Calculated properties

Experimentally, unstrained Li (Im-3m) has a volume of 21.61 Å³/atom (293 K, diffraction). When Li (Im-3m) (-3% biaxial strain in the (001) plane) is calculated with GGA-PBEsol, the cell volume per atom is 20.2 Å³ per atom.